ludwigite-type Ni2GaO2(BO3): calculated and measured properties

Volume: calculated: HSE06 9.25 Å³/atom; r²SCAN+U 9.27 Å³/atom | experiment: 9.27 Å³/atom (diffraction)